Calculated properties

We ran HSE06 hybrid DFT on Sr9Cu2Zn4O14 (C2/m) and found that its volume is 15 Å³ per atom. When Sr9Cu2Zn4O14 (C2/m) is measured, the volume is 15.44 Å³/atom (diffraction). When Ta5Te2 (I4/mmm) is calculated with rev-vdW-DF2, the volume is 21 Å³ per atom. We ran r2SCAN meta-GGA on CaMg2Ga4 (I4/mmm) and found that its volume is 20 Å³ per atom. When Ti27C27H (P3m1) (NM calculation) is calculated with r2SCAN meta-GGA, the volume is 10 Å³ per atom. We ran r2SCAN meta-GGA on AgZn2AlO4 (I-42m) and found that its volume is 12 Å³ per atom. When Cu8HfSi3S12 (P1) is calculated with B3LYP, the volume is 19 Å³ per atom. We ran r2SCAN meta-GGA on α-PbO2-type GeO2 and found that its volume is 9 Å³ per atom. In experiments on GeO2 (P42/mnm), the volume is 9.20 Å³/atom (diffraction). We ran r2SCAN meta-GGA on Ca2MgPt2 (Immm) and found that its volume is 22 Å³ per atom. When FeGa15Si16O48 (P31m) is calculated with r2SCAN meta-GGA, the volume is 11 Å³ per atom. When Ce2Ga3Sn3 (Pmmm) is calculated with r2SCAN meta-GGA, the volume is 24 Å³ per atom. When BaRh2Zn3 (P6/mmm) is calculated with r2SCAN+rVV10, the volume is 19 Å³ per atom. We ran HSEsol on Rb8Na16Sb7PSe32 (I-42m) and found that its volume is 31 Å³ per atom. We ran r2SCAN meta-GGA on ScMn4Al8 (I4/mmm) and found that its volume is 15 Å³ per atom. In the lab, ScMn4Al8 (I4/mmm) shows a volume of 14.99 Å³/atom (diffraction). We ran r2SCAN meta-GGA on CaCu2S2 (P-3m1) and found that its volume is 17 Å³ per atom. When Mn2TeO6 (P42/mnm) is calculated with r2SCAN+rVV10, the volume is 11 Å³ per atom. When Ba24Ge7O36(NO4) (I-4m2) is calculated with r2SCAN meta-GGA, the volume is 17 Å³ per atom. When Cu8Os(BC2N2)(BC4N4)7(CN)N (P1) is calculated with r2SCAN meta-GGA, the volume is 16 Å³ per atom. When Cs2GeO2 (P-1) is calculated with r2SCAN+rVV10, the volume is 25 Å³ per atom. When KSrNb2O6 (P4/mmm) is calculated with r2SCAN+rVV10, the volume is 13 Å³ per atom. When KZn4Sb3O12 (R3) is calculated with r2SCAN meta-GGA, the volume is 13 Å³ per atom. Measurements on it find a volume of 12.44 Å³/atom (293 K, diffraction). When pyrite-type PtAs2 is calculated with r2SCAN meta-GGA, the volume is 18 Å³ per atom. In the lab, PtAs2 (Pa-3) shows a volume of 17.70 Å³/atom (diffraction). When Sr3GdAl8 (R3m) is calculated with r2SCAN+rVV10, the volume is 22 Å³ per atom. We ran r2SCAN meta-GGA on CaPd2Au4 (I4/mmm) and found that its volume is 19 Å³ per atom. We ran r2SCAN+rVV10 on Al2Te3 (Cc) and found that its volume is 32 Å³ per atom. We ran r2SCAN meta-GGA on Mn2CoGe3 (Cmmm) and found that its volume is 15 Å³ per atom. We ran r2SCAN meta-GGA on Li2Cu4S3 (C2/m) and found that its volume is 15 Å³ per atom. We ran r2SCAN+U on Sr3Ca4PbCo4(PO4)8 (P1) and found that its volume is 13 Å³ per atom. We ran r2SCAN+rVV10 on BaHo2Te4 (Pnma) and found that its volume is 35 Å³ per atom. Measurements on it find a volume of 34.70 Å³/atom (diffraction). When Ni5AsSe2 (I4/mmm) is calculated with r2SCAN meta-GGA, the volume is 15 Å³ per atom. We ran r2SCAN+rVV10 on In3AlAs4 (P-43m) and found that its volume is 27 Å³ per atom. We ran vdW-DF-cx on Sb4(TeO4)(PO4)3 (Cm) and found that its volume is 14 Å³ per atom. We ran HSE06+D3 on Cu2ZnGeSe2S2 (Pmn21) and found that its volume is 20 Å³ per atom.